Crystal  Space group  Case  Functional  Average volume per atom [Å³/atom]  measured
cubic perovskite SrNbO3  Pm-3m, cubic  -  MACE-MPA-0 (machine-learned potential)  13.6  SrNbO3 (Pnma): volume = 13.07 Å³/atom (diffraction)
TiTa4NbC6  P3m1, trigonal  +2.4% [0001] uniaxial strain  PET-OMat-S (machine-learned potential)  11.2  -
MgCd2Zn3O6  Cm  -3% uniaxial strain along [001]  MACE-MPA-0 (machine-learned potential)  13.7  -
LaAlSc2O6  P4/mmm  -  SevenNet-0 (machine-learned potential)  13.5  -